Computed values

1. CeNiSb2 in #129, neutral vacant nickel site, 32-atom cell, chemical potentials of the pure elements: PET-OMat-S (machine-learned potential) E_form 0.30 eV
2. ScAgSnS3 in #63, (010)-oriented surface, 20.5 Å thick film: GAM (remark: doubtful: it includes the strain energy of another functional's geometry) surface energy per unit area 0.12 J m⁻²
3. U2W in #139, (100)-oriented surface, 8.5 Å thick film: DFT (r2SCAN) vacuum work function 3.22 eV
4. Sr2GdRuO6 in #14, neutral gadolinium on the strontium site, supercell of 40 atoms: HISS (remark: not the ground state) calculated maximum gap around the Fermi energy 0.989 eV, calculated HOMO-LUMO gap 0.989 eV, net spin magnetic moment per cell 46 μB, largest single-site spin moment (m_max) 6.954 μB
5. NaCoF3 in #62, (100)-oriented surface, 11.2 Å thick film: HISS (remark: not the ground state) ionization energy 7.90 eV
6. HfZrNb2N4 in P3m1: PET-MAD-S 1.6 (machine-learned potential) (remark: without LO-TO splitting) highest phonon wavenumber at q = 0 (without LO–TO splitting) 673 cm-1
7. SrPdAl3 in #107: DFT-PBEsol C33 119.8 GPa, C44 42.03 GPa, VRH Poisson's ratio 0.285, polycrystalline longitudinal sound velocity 5.271 km s⁻¹, transverse sound velocity v_t of the polycrystalline aggregate 2.890 km s⁻¹, Debye temperature from elastic constants 350.5 K
8. In3Ga5P8 in #42: DFT (r2SCAN) cell length a 7.928 angstrom, lattice parameter b 7.931 angstrom, lattice parameter c 22.54 angstrom
9. CsLi2H3O3 in #11, sulfur substitutional on oxygen (site 2 of 3), 1 of 12 replaced: r2SCAN+rVV10 ΔE_sub 2.32 eV
10. In4Ga4SSe7 in Cm, neutral In vacancy (site 2 of 4), 48-atom cell, from the pure elements: r2SCAN+rVV10 (remark: doubtful: it includes the strain energy of another functional's geometry) E_form 2.54 eV
11. FeAl in Imma, (001) surface, 12.2 Å film: DFT (r2SCAN) magnetic moment 1.19 μ_B/atom
12. ScSbSe2Te in #8, nanosheet, 1 layer thick: PET-OMat-S+D3(BJ) (machine-learned potential) energy of cleavage 0.39 J m⁻²
13. Pb2AlTaO6 in #148, zinc substitutional on aluminum, 1 of 4 replaced: GAM ΔE_sub 4.45 eV
14. ScMnPt2 in P4/mmm, neutral Mn vacancy, 32-atom cell, from the pure elements: PET-OMat-S (machine-learned potential) E_form 0.84 eV
15. TiNb2Sn in #216: MACE-MPA-0 (machine-learned potential) (remark: without LO-TO splitting) highest phonon wavenumber at q = 0 (without LO–TO splitting) 235 cm-1
16. Cu8Ti2Pt in C2/m: EAM (force field) G_H 28.73 GPa, Young's modulus (Voigt–Reuss–Hill average) 78.74 GPa, Γ-point frequency of the computational cell's topmost phonon branch 316.1 cm-1, mixing enthalpy with respect to C2/m Cu8Ti3 and C2/m Cu8Pt3 15.90 meV atom⁻¹, VRH Poisson's ratio 0.370, polycrystalline longitudinal sound velocity 3.841 km s⁻¹
17. Zr4TiZn in #123, (101)-oriented surface, 9.0 Å thick film: DFT (r2SCAN) mean nearest-neighbor separation 2.965 angstrom, vertical distance between the film's topmost and bottommost nuclei 7.988 angstrom, closest atom–atom distance 2.912 angstrom
18. Cd5SSe4 in #119, (100)-oriented surface, 4.3 Å thick film: r2SCAN+rVV10 surface energy per unit area 0.42 J m⁻²
19. Ti3InN in #12, silicon substitutional on indium, 1 of 6 replaced: r2SCAN+SOC (remark: doubtful: it includes the strain energy of another functional's geometry) ΔE_sub -0.68 eV
20. Cu3AsS4 in #121, tin substitutional on arsenic, 1 of 4 replaced: hybrid DFT (HSE06) (remark: doubtful: it includes the strain energy of another functional's geometry) ΔE_sub -0.52 eV
21. Pb4SnSSe4 in #160, (11-20)-oriented surface, 6.4 Å thick film: DFT (r2SCAN) ionization energy 4.57 eV
22. Gd2Ti2O7 in Fd-3m: HSEsol calculated maximum gap around the Fermi energy 4.499 eV, calculated HOMO-LUMO gap 4.499 eV, largest single-site spin moment (m_max) 6.901 μB; vs measured: band gap = 3.5 eV (cubic pyrochlore), ordered moment = 6.7 μB (for Gd, give or take 0.1, the largest, on the ordered three quarters of sites, at 0.03 K, by neutron diffraction, on a powder)
23. Pb5Se4Te in #71, (010)-oriented surface, 9.3 Å thick film: DFT (r2SCAN) ionization energy 4.64 eV
24. FeSi4As2P2 in P1: DFT-PBEsol mixing enthalpy with respect to P1 FeSi4P4 and P1 FeSi4As4 13.15 meV atom⁻¹
25. VIrRhCo in P2/m: DFT (r2SCAN) Debye temperature from elastic constants 526.9 K
26. Cu2HgSnTe4 in I-42m, P substituting for Hg, 1 in 4: hybrid DFT (HSE06) (remark: doubtful: it includes the strain energy of another functional's geometry) ΔE_sub 2.61 eV
27. Ti2BiSb in #4: hybrid DFT (HSE06) formation enthalpy -0.37 eV per atom
28. In2GaSe3 in #12, cadmium substitutional on indium (next to 1 In and 3 Se), 1 of 12 replaced: r2SCAN+D3(BJ) cell length a 11.14 angstrom, lattice parameter b 3.997 angstrom, lattice parameter c 14.89 angstrom, mean dopant-site bond length (CN = 4) 2.690 angstrom, change in cell volume per atom 0.496 %
29. Ca4PdIn in C2/c, (110) surface, 14.5 Å film: r2SCAN+rVV10 vacuum work function 3.33 eV
30. CuTeSe in #198, (001)-oriented surface, 9.4 Å thick film: optPBE-vdW vacuum work function 5.22 eV
31. Ni4AgPdSn8 in C2/m: HISS calculated bandgap energy 0.00 eV
32. Na4RuH6 in #167, iridium substitutional on ruthenium, 1 of 4 replaced: OFR2 (remark: doubtful: it includes the strain energy of another functional's geometry) ΔE_sub 0.15 eV